{"formula": "ZrNb3In2C2", "sg": "P3m1", "xc": "r2SCAN", "net magnetic moment [μB per atom]": 0.0}
{"formula": "(10-10) HgCsBr3 surface", "sg": "P3121", "xc": "r2SCAN+rVV10", "surface energy [J/m²]": 0.2}
{"formula": "ordered NbW0.5Mo0.5", "sg": "Fm-3m", "xc": "r2SCAN", "bulk modulus [GPa]": 235}
{"formula": "(110) GaMg2AgS4 surface", "sg": "I-42m", "xc": "r2SCAN+rVV10", "surface energy [J/m²]": 0.7}
{"formula": "AuSrO2", "sg": "C2/m", "xc": "an optimally tuned hybrid (PBE-based, with a spin-orbit correction)", "computed excess of the least direct gap over the band gap, by the optimally tuned hybrid [eV]": 0.01}
{"formula": "AlTa3", "sg": "Pm-3n", "xc": "r2SCAN", "spin polarisation of the current, negative for the minority spin [%]": 0.00, "lowest plasma frequency of any direction [eV]": 4.60, "highest plasma frequency of any direction [eV]": 4.60, "resistivity times mean free path [10⁻¹⁶ Ω m²]": 8.1, "resistivity times mean free path, along the best axis [10⁻¹⁶ Ω m²]": 8.1, "resistivity times mean free path, along the worst axis [10⁻¹⁶ Ω m²]": 8.1}
{"formula": "beta-WB", "sg": "Cmcm", "case": "(010) surface", "xc": "r2SCAN", "surface energy [J/m²]": 2.6}
{"formula": "hafnium lead carbide MAX phase", "xc": "r2SCAN", "coherence length without defects in r2SCAN [nm]": 2012, "London penetration depth without defects in r2SCAN [nm]": 44, "product of λ and the phonons' mean square energy in r2SCAN [meV²]": 320, "logarithmic mean energy of the phonons that couple [meV]": 15.4}
{"formula": "sodium bismuthate(V)", "sg": "Pnma", "xc": "G0W0 with spin-orbit coupling", "computed band gap [eV]": 1.6, "lab value": "NaBiO3 (R-3): band gap 2.6 eV"}
{"formula": "silver plumbite", "sg": "C2/c", "xc": "r2SCAN", "volume [Å³ per atom]": 18, "lab value": "volume 17.30 Å³/atom (diffraction)"}
{"formula": "CuSrTeF", "sg": "P4/nmm", "xc": "r2SCAN+rVV10", "net magnetic moment [μB per atom]": 0.0}
{"formula": "L21 SnVCo2", "xc": "r2SCAN", "volume [Å³ per atom]": 13, "lab value": "volume 13.37 Å³/atom (diffraction)"}